Q: What does RPBE give for cubic Y2O3?
A: The atomic volume is 15.5 Å³ per atom.
Experimentally, it has a volume of 15.07 Å³/atom (298 K, diffraction).

Task: estimate the RPBE result for rutile SnO2 (P42/mnm).
Answer: atomic volume 12.9 Å³ per atom
Measurements on it find a volume of 11.91 Å³/atom (diffraction).

Q: What does BLYP give for rock-salt PbTe?
A: The atomic volume is 38.2 Å³ per atom.
When it is measured, the volume is 33.61 Å³/atom (298 K, diffraction).

Task: estimate the hybrid DFT (HSE06) result for cotunnite-type PbBr2 (Pnma).
Answer: atomic volume 32.4 Å³ per atom
When it is measured, the volume is 30.32 Å³/atom (diffraction).

Task: estimate the r2SCAN+rVV10 result for antifluorite Mg2Sn (Fm-3m).
Answer: atomic volume 25.5 Å³ per atom
In experiments on it, the volume is 25.73 Å³/atom (diffraction).

Q: What does r2SCAN-L give for Heusler Pd2ZrAl (Fm-3m)?
A: The atomic volume is 16.7 Å³ per atom.

Task: estimate the DFT (r2SCAN) result for diamond-cubic Ge (Fd-3m).
Answer: atomic volume 22.9 Å³ per atom
In the lab, it shows a volume of 22.63 Å³/atom (diffraction).

Task: estimate the PET-OMat (a learned potential that was trained on PBE), at its own relaxed structure and not DFT's result for OsGe2 (C2/m).
Answer: atomic volume 16.0 Å³ per atom

Task: estimate the hybrid DFT (HSE06) result for Ca3Ga3TaSi2O14 (P321).
Answer: atomic volume 12.4 Å³ per atom
In the lab, Ca3Ga3TaSi2O14 (P321) shows a volume of 12.35 Å³/atom (diffraction).

Q: What does BLYP give for YNiAl2 (Cmcm)?
A: The atomic volume is 18.5 Å³ per atom.

Task: estimate the PET-MAD (a learned potential that was trained on r2SCAN), at its own relaxed structure and not DFT's result for β-Na2S2.
Answer: atomic volume 21.9 Å³ per atom
Experiment gives Na2S2 (R-3m) a volume of 26.23 Å³/atom (diffraction).

Task: estimate the hybrid DFT (HSE06) result for Hg2SO4 (P2/c).
Answer: atomic volume 17.7 Å³ per atom
In the lab, Hg2SO4 (P2/c) shows a volume of 16.61 Å³/atom (diffraction).

Q: What does HSE06+D3 give for Rb4Ge(P2S6)2 (C2/c)?
A: The atomic volume is 25.7 Å³ per atom.
When Rb4Ge(P2S6)2 (C2/c) is measured, the volume is 27.35 Å³/atom (293 K, diffraction).

Task: estimate the r2SCAN+D3 result for AlB2-type CrB2.
Answer: atomic volume 7.7 Å³ per atom
As measured, it has a volume of 7.82 Å³/atom (diffraction).

Task: estimate the r2SCAN+D3 result for KInS2 (C2/c).
Answer: atomic volume 27.7 Å³ per atom
As measured, it has a volume of 27.91 Å³/atom (diffraction).

Task: estimate the SCAN result for FeB-type LaSi.
Answer: atomic volume 25.6 Å³ per atom
Experimentally, it has a volume of 25.16 Å³/atom (diffraction).

Task: estimate the PBE+D3 result for bcc Ta.
Answer: atomic volume 17.8 Å³ per atom
As measured, it has a volume of 18.01 Å³/atom (diffraction).

Q: What does DFT-PBE give for Li2WO4-I?
A: The atomic volume is 14.1 Å³ per atom.
In experiments on Li2WO4 (R-3), the volume is 13.61 Å³/atom (diffraction).

Q: What does BLYP give for γ-Ge3N4?
A: The atomic volume is 10.6 Å³ per atom.

Task: estimate the BLYP result for Tm2ZnS4 (Pnma).
Answer: atomic volume 24.5 Å³ per atom
Experimentally, it has a volume of 23.21 Å³/atom (diffraction).

Task: estimate the rev-vdW-DF2 result for Li2BeF4 (R-3).
Answer: atomic volume 11.0 Å³ per atom
When Li2BeF4 (R-3) is measured, the volume is 10.82 Å³/atom (diffraction).

Task: estimate the hybrid DFT (HSE06) result for CoTa2O6 (P42/mnm).
Answer: atomic volume 11.4 Å³ per atom
Experiment gives it a volume of 11.43 Å³/atom (diffraction).

Q: What does optB86b-vdW give for Bi2MnTe4 (R-3m)?
A: The atomic volume is 31.5 Å³ per atom.
In experiments on it, the volume is 31.69 Å³/atom (diffraction).

Task: estimate the hybrid DFT (HSE06) result for K2Si2O5 (Cc).
Answer: atomic volume 15.6 Å³ per atom
In the lab, it shows a volume of 15.15 Å³/atom (150 K, diffraction).

Task: estimate the r2SCAN0 result for orthorhombic La4Ni3O10 (Cmce).
Answer: atomic volume 12.1 Å³ per atom
Experimentally, it has a volume of 12.16 Å³/atom (diffraction).

Task: estimate the optB88-vdW result for Na2Ti6O13 (C2/m).
Answer: atomic volume 12.3 Å³ per atom
In experiments on Na2Ti6O13 (C2/m), the volume is 12.20 Å³/atom (diffraction).

Task: estimate the DFT-PBEsol result for Nd3Te4 (I-43d).
Answer: atomic volume 29.5 Å³ per atom
Measurements on Nd3Te4 (I-43d) find a volume of 29.95 Å³/atom (diffraction).

Q: What does DFT-PBEsol give for monticellite (CaMgSiO4)?
A: The atomic volume is 12.1 Å³ per atom.
As measured, CaMgSiO4 (Pnma) has a volume of 12.20 Å³/atom (diffraction).

Q: What does vdW-DF3-opt2 give for Ba3Er2P4S16 (Pbcn)?
A: The atomic volume is 24.2 Å³ per atom.
In experiments on it, the volume is 24.56 Å³/atom (293 K, diffraction).

Q: What does DFT-PBE give for Nb3Se5Cl7 (P21/m) (remark: it relaxed far from the starting structure)?
A: The atomic volume is 31.7 Å³ per atom.
Experimentally, it has a volume of 24.81 Å³/atom (diffraction).

Task: estimate the hybrid DFT (HSE06) result for Li2PbGeS4 (I-42m).
Answer: atomic volume 20.9 Å³ per atom

Task: estimate the r2SCAN+D4 result for KNb3O8 (Cmcm).
Answer: atomic volume 15.0 Å³ per atom
As measured, KNb3O8 (Cmcm) has a volume of 14.91 Å³/atom (diffraction).